[PBE+D2] cubic TiZn₃ (Pm3̄m, no. 221), same cell size and shape as VZn₃: average DOS within approximately ±0.2 eV of the Fermi level = 0.721 states/eV per atom, average electron speed at the Fermi level = 3.765 10⁵ m/s
[GGA-PBE] orthorhombic SrFePt (Imma, no. 74): average DOS within approximately ±0.2 eV of the Fermi level = 0.758 states/eV per atom, spin polarization around the Fermi energy = -49.08 %, maximum site-projected spin moment = 2.655 μB
[LDA] rhombohedral V₄ZrCN₄ (R3m, no. 160), P = 7.5 GPa: average DOS within approximately ±0.2 eV of the Fermi level = 0.656 states/eV per atom
[LDA (VWN)] tetragonal Mn₃Rh₃Sn₂ (P4mm, no. 99): average DOS within approximately ±0.2 eV of the Fermi level = 1.024 states/eV per atom, spin polarization around the Fermi energy = -0.38 %, maximum site-projected spin moment = 2.826 μB
[LAK] orthorhombic PtPdGe₂ (Pmn2₁, no. 31): average DOS within approximately ±0.2 eV of the Fermi level = 0.249 states/eV per atom
[LAK] orthorhombic SnGe (Imm2, no. 44), +3.6% strain along the [010] axis, no transverse cell relaxation: average DOS within approximately ±0.2 eV of the Fermi level = 0.045 states/eV per atom
[GGA-PBEsol] monoclinic TiWNi₄ (C2/m, no. 12), (010) in-plane biaxial strain of +2%: average DOS within approximately ±0.2 eV of the Fermi level = 0.712 states/eV per atom
[GGA-PBEsol] beta-Co: average DOS within approximately ±0.2 eV of the Fermi level = 1.119 states/eV per atom, average electron speed at the Fermi level = 3.872 10⁵ m/s, spin polarization around the Fermi energy = -73.21 %, G_VRH = 118.9 GPa, isotropic Young's modulus in the Voigt–Reuss–Hill (VRH) scheme = 305.8 GPa, elastic stiffness constant C11 = 335.1 GPa; vs expt.: Young's modulus 199.7 GPa (β (fcc), 298 K), C11 225 GPa (298 K); Co (ε, hexagonal, P63/mmc): shear modulus 76 GPa
[GGA-PBE] Cu2PbTiO4 (I-4m2), at 5 GPa (remark: doubtful): average DOS within approximately ±0.2 eV of the Fermi level = 0.291 states/eV per atom
[LDA] trigonal RuCo₂ (P3̄m1, no. 164), same cell size and shape as RuIr₂: average DOS within approximately ±0.2 eV of the Fermi level = 1.810 states/eV per atom, average electron speed at the Fermi level = 2.603 10⁵ m/s, spin polarization around the Fermi energy = -31.89 %, maximum site-projected spin moment = 1.758 μB
[r²SCAN] BaGa2H2 (P-3m1): average DOS within approximately ±0.2 eV of the Fermi level = 0.042 states/eV per atom
[GGA-PBE] orthorhombic ZrVSiGe (Pmm2, no. 25), P = 7.5 GPa: average DOS within approximately ±0.2 eV of the Fermi level = 0.524 states/eV per atom
[LDA] CoNi2Cu (P2/m): average DOS within approximately ±0.2 eV of the Fermi level = 1.294 states/eV per atom, average electron speed at the Fermi level = 2.441 10⁵ m/s, spin polarization around the Fermi energy = -73.27 %, maximum site-projected spin moment = 1.702 μB
[GGA-PBE] hexagonal NbMoN₂ (P6̄m2, no. 187), same cell size and shape as HfMoN₂: average DOS within approximately ±0.2 eV of the Fermi level = 0.511 states/eV per atom, average electron speed at the Fermi level = 3.553 10⁵ m/s
[GGA-PBE] Zn2FeSi (Fm-3m) (remark: not the ground state): average DOS within approximately ±0.2 eV of the Fermi level = 0.820 states/eV per atom, average electron speed at the Fermi level = 3.695 10⁵ m/s, spin polarization around the Fermi energy = -43.41 %, maximum site-projected spin moment = 2.015 μB, polarization-averaged intraband plasma energy = 5.511 eV, ρ0λ averaged over transport directions = 9.668 10⁻¹⁶ Ω m²
[LDA] tetragonal Zr₂CB (P4/mmm, no. 123), same cell size and shape as Zr₂CN: average DOS within approximately ±0.2 eV of the Fermi level = 0.314 states/eV per atom, average electron speed at the Fermi level = 7.402 10⁵ m/s